Boltzmann equation in r2SCAN+U gives rhombohedral In2O3 a r2SCAN+U Boltzmann-transport phonon thermal conductivity anisotropy factor (highest/lowest direction) at T = 300 K of 1.00, a r2SCAN+U BTE phonon thermal conductivity κph in the direction of poorest heat conduction at 300 K of 16.02 W/m-K, an average frequency-normalised phonon broadening at 300 K at the r2SCAN+U level of 1.8 % and an orientation-averaged phonon thermal conductivity at T = 300 K from r²SCAN+U Boltzmann transport calculations of 16.02 W/m-K. Experimentally, In2O3 (Ia-3) has a thermal conductivity of 13.1 W/(m K) (300 K). Boltzmann equation in r2SCAN+U predicts that MnSiO3 (No. 14) (remark: without scattering by spins) has a r2SCAN+U Boltzmann-transport phonon thermal conductivity anisotropy factor (highest/lowest direction) at T = 300 K of 2.15, a r2SCAN+U BTE phonon thermal conductivity κph in the direction of poorest heat conduction at 300 K of 2.69 W/m-K and a mean phonon thermal conductivity κph at 300 K calculated using r2SCAN with a Hubbard U correction of 3.76 W/m-K. Boltzmann equation in r2SCAN+U gives MnCr2O4 (Fd-3m) (remark: without scattering by spins) a r2SCAN+U Boltzmann-transport phonon thermal conductivity anisotropy factor (highest/lowest direction) at T = 300 K of 1.00, a r2SCAN+U BTE phonon thermal conductivity κph in the direction of poorest heat conduction at 300 K of 36.01 W/m-K and a mean phonon thermal conductivity κph at 300 K calculated using r2SCAN with a Hubbard U correction of 36.01 W/m-K. Boltzmann equation in r2SCAN+U gives fingerite (Cu11V6O26) (remark: without scattering by spins) a r2SCAN+U Boltzmann-transport phonon thermal conductivity anisotropy factor (highest/lowest direction) at T = 300 K of 1.76, a r2SCAN+U phonon thermal conductivity at 300 K in the direction of poorest heat conduction of 1.54 W/m-K and an orientation-averaged phonon thermal conductivity at T = 300 K from r²SCAN+U Boltzmann transport calculations of 2.07 W/m-K. Boltzmann equation in r2SCAN+U predicts that strontium copper oxide (SrCu2O3) (No. 65) (remark: without scattering by spins) has a r2SCAN+U Boltzmann-transport phonon thermal conductivity anisotropy factor (highest/lowest direction) at T = 300 K of 2.75, a r2SCAN+U BTE phonon thermal conductivity κph in the direction of poorest heat conduction at 300 K of 4.62 W/m-K and a mean phonon thermal conductivity κph at 300 K calculated using r2SCAN with a Hubbard U correction of 8.64 W/m-K. Boltzmann equation in r2SCAN+U gives Li4Cr5Ti3O16 (Cm) (remark: without scattering by spins) a r2SCAN+U Boltzmann-transport phonon thermal conductivity anisotropy factor (highest/lowest direction) at T = 300 K of 1.15, a r2SCAN+U BTE phonon thermal conductivity κph in the direction of poorest heat conduction at 300 K of 4.44 W/m-K and a mean phonon thermal conductivity κph at 300 K calculated using r2SCAN with a Hubbard U correction of 4.81 W/m-K. Boltzmann equation in r2SCAN+U gives chromium fluoride (CrF3) (No. 167) (remark: without scattering by spins) a r2SCAN+U Boltzmann-transport phonon thermal conductivity anisotropy factor (highest/lowest direction) at T = 300 K of 1.68, a r2SCAN+U BTE phonon thermal conductivity κph in the direction of poorest heat conduction at 300 K of 15.73 W/m-K and a mean phonon thermal conductivity κph at 300 K calculated using r2SCAN with a Hubbard U correction of 19.32 W/m-K. Boltzmann equation in r2SCAN+U gives VOF (Pmn21) (remark: without scattering by spins) a r2SCAN+U Boltzmann-transport phonon thermal conductivity anisotropy factor (highest/lowest direction) at T = 300 K of 1.59, a r2SCAN+U BTE phonon thermal conductivity κph in the direction of poorest heat conduction at 300 K of 7.95 W/m-K, an orientation-averaged phonon thermal conductivity at T = 300 K from r²SCAN+U Boltzmann transport calculations of 9.76 W/m-K and a κl,avg at T = 300 K and grain size d = 50 nm from r²SCAN+U of 6.2 W/m-K.